{"compound": "tetragonal SrTiN2", "space_group": "#129", "method": "r2SCAN", "electronic permittivity": 7.24, "lowest optical vibration at Γ [cm⁻¹]": 113, "highest vibration at Γ, with the longitudinal shift [cm⁻¹]": 848, "mean frequency of the polar vibrations [cm⁻¹]": 190}
{"compound": "NaBeH3", "space_group": "R-3c", "method": "HSE06", "electronic permittivity": 2.51, "lowest optical vibration at Γ [cm⁻¹]": 145, "highest vibration at Γ, with the longitudinal shift [cm⁻¹]": 1923}
{"compound": "rhombohedral Ba3ZnO4", "space_group": "#160", "method": "r2SCAN", "electronic permittivity": 3.76, "lowest optical vibration at Γ [cm⁻¹]": 60, "highest vibration at Γ, with the longitudinal shift [cm⁻¹]": 542, "mean frequency of the polar vibrations [cm⁻¹]": 153}
{"compound": "monoclinic HgZn2S3", "space_group": "#9", "method": "r2SCAN", "electronic permittivity": 6.39}
{"compound": "monoclinic ZrOF2·6H2O", "space_group": "#10", "method": "r2SCAN", "electronic permittivity": 2.35}
{"compound": "monoclinic Pb2SnF6", "space_group": "#14", "method": "r2SCAN", "electronic permittivity": 3.41}
{"compound": "Ba8Hf7TiO24", "space_group": "C2/m", "method": "r2SCAN", "electronic permittivity": 4.51, "lowest optical vibration at Γ [cm⁻¹]": 76, "highest vibration at Γ, with the longitudinal shift [cm⁻¹]": 819, "mean frequency of the polar vibrations [cm⁻¹]": 131}
{"compound": "orthorhombic TiPN3", "space_group": "#26", "method": "r2SCAN", "electronic permittivity": 6.97, "lowest optical vibration at Γ [cm⁻¹]": 115, "highest vibration at Γ, with the longitudinal shift [cm⁻¹]": 1186}
{"compound": "tetragonal CsLaF4", "space_group": "#123", "method": "r2SCAN", "electronic permittivity": 2.34, "lowest optical vibration at Γ [cm⁻¹]": 68, "highest vibration at Γ, with the longitudinal shift [cm⁻¹]": 380}
{"compound": "B3 MgS", "method": "r2SCAN", "electronic permittivity": 3.76, "experimental value": "MgS (rock salt, Fm-3m): electronic permittivity = 5.1"}
{"compound": "wurtzite BP", "space_group": "P63mc", "method": "HSE06", "electronic permittivity": 8.29, "lowest optical vibration at Γ [cm⁻¹]": 223, "highest vibration at Γ, with the longitudinal shift [cm⁻¹]": 844, "experimental value": "BP (zincblende, F-43m): electronic permittivity = 8.6"}
{"compound": "alpha-TeO2", "space_group": "#92", "method": "r2SCAN", "electronic permittivity": 5.01, "lowest optical vibration at Γ [cm⁻¹]": 57, "highest vibration at Γ, with the longitudinal shift [cm⁻¹]": 800, "mean frequency of the polar vibrations [cm⁻¹]": 138, "experimental value": "electronic permittivity = 5.38 (alpha, tetragonal paratellurite, single crystal, along c, 300 K, FT-IR reflectance)"}